## MoRh2Al (space group I4/mmm)
DFT (r2SCAN) results
magnetic moment: 0.3 Bohr magnetons per atom

## CaNiLiGa (space group R3m)
DFT-PBEsol results
ΔH_f: -0.3 eV atom⁻¹

## CsKNaSb (space group P-3m1), -4.5% strain applied along the [11-20] axis
PET-OMat-S (machine-learned potential) results
lowest zone-center optical phonon frequency (negative if imaginary): 28.78 1/cm

## trigonal dititanium carbide (space group R-3m)
DFT (r2SCAN) results
ΔH_f: -0.8 eV atom⁻¹

## C54 RuAl2
r2SCANh results
calculated minimum direct band gap: 1.794 eV

## Mn2CoAl (space group F-43m), +4.5% shear strain between [110] and [001]
DFT (r2SCAN) results
E(ε) − E(0): 9.718 meV per atom
stress in shear: 5.297 GPa

## CsAgOsO4 (space group I-4)
MACE-MPA-0 (machine-learned potential) results
elastic stiffness c44: 1.70 GPa
Poisson's ratio (Hill): 0.403
polycrystalline longitudinal sound velocity: 2.124 km/s
transverse acoustic velocity v_T in polycrystalline form: 0.855 km/s
Θ_D (elastic): 100.0 K

## NbZrSnSe6 (space group R3)
hybrid DFT (HSE06) results
remark: doubtful: it includes the strain energy of another functional's geometry
ΔH_f: -0.9 eV atom⁻¹

## Cu2CdSiS2Te2 (space group C2)
hybrid DFT (HSE06) results
average distance between S and its 4 nearest neighbours: 2.358 Å

## CaRhGe3 (space group I4mm)
PET-OMAD-S (machine-learned potential) results
remark: without LO-TO splitting
highest optical phonon frequency at Γ: 260 1/cm

## Sc2SbBi (space group P63/mmc), (0001) biaxial strain, ε = +1.5%
BEEF-vdW results
average volume per atom: 28 A^3/atom

## SrCuSb (space group P63/mmc)
HISS results
average volume per atom: 26 A^3/atom

## CaMgAg2Zn (space group F222)
DFT (r2SCAN) results
lattice parameter a: 5.856 Å
lattice parameter b: 5.892 Å
ρ: 5.334 g/cm³
average nearest-neighbor distance: 2.821 Å
average distance between Ag and its 5 nearest neighbours: 2.720 Å

## MgAl2O4 (magnesium aluminium oxide) (space group Cmcm)
DD-RSH-CAM results
calculated energy gap: 9.3 eV

## WC-type NbN (space group P-6m2), at 5 GPa
PET-OMAD-S (machine-learned potential) results
shear modulus (VRH average): 195.9 GPa
VRH-averaged elastic modulus E: 487.6 GPa
elastic stiffness c11: 543.7 GPa
elastic stiffness c12: 193.3 GPa
elastic stiffness c13: 172.7 GPa
elastic stiffness c33: 714.5 GPa
expt.: NbN (hexagonal epsilon-NbN, P63/mmc) at ambient pressure: shear modulus 200.5 GPa (ceramic, 300 K, ultrasonic interferometry); NbN (ε, hexagonal, P63/mmc) at ambient pressure: Young's modulus 480 GPa

## Al6ZrSn (space group Amm2)
DFT-PBEsol results
remark: without LO-TO splitting
highest optical phonon frequency at Γ: 308 1/cm

## ordered Mg0.25Zn0.25Cd0.5Te (space group Cm), (010) biaxial strain, ε = -1.5%
DFT (r2SCAN) results
lattice parameter a: 14.85 Å
lattice parameter b: 4.593 Å
c-axis length: 7.754 Å
ρ: 5.258 g/cm³
average nearest-neighbor distance: 2.717 Å
distance from cadmium to the closest atom in its first coordination shell: 2.807 Å

## Sn3Se4Te2 (space group P-3m1), +1.6% strain applied along the [11-20] axis
DFT (LDA) results
remark: doubtful: it relaxed to a cell whose proportions differ from the given one's by over 8%
mean density of states in a window of roughly ±0.2 eV centred on E_F: 0.301 states/eV per atom
E(ε) − E(0): 1.047 meV per atom
uniaxial stress (tension positive): 0.740 GPa

## ZrMo2SiC4 (space group P3m1), (10-10) biaxial strain, ε = +1%
DFT-PBEsol results
calculated energy gap: 0.0 eV

## Nb4Mo3Pt (space group Pmmm), (001) biaxial strain, ε = +4.5%
rev-vdW-DF2 results
mean density of states in a window of roughly ±0.2 eV centred on E_F: 0.741 states/eV per atom
E(ε) − E(0): 58.63 meV per atom
mean in-plane stress (negative in compression): 11.98 GPa

## InAlPBi (space group P-4m2)
DFT-PBEsol results
shear modulus (VRH average): 22.59 GPa
VRH-averaged elastic modulus E: 59.33 GPa
elastic stiffness c11: 85.26 GPa
elastic stiffness c12: 32.62 GPa
elastic stiffness c13: 41.43 GPa
elastic stiffness c33: 75.38 GPa

## rock-salt tin monophosphide (space group Fm-3m)
hybrid DFT (HSE06) results
calculated energy gap: 0.0 eV

## La2Ag2O5 (space group C2/m), under 2 GPa pressure
DFT (r2SCAN) results
average volume per atom: 15 A^3/atom

## Sr5CaO6 (space group C2/m)
MACE-MPA-0 (machine-learned potential) results
lowest zone-center optical phonon frequency (negative if imaginary): 105.2 1/cm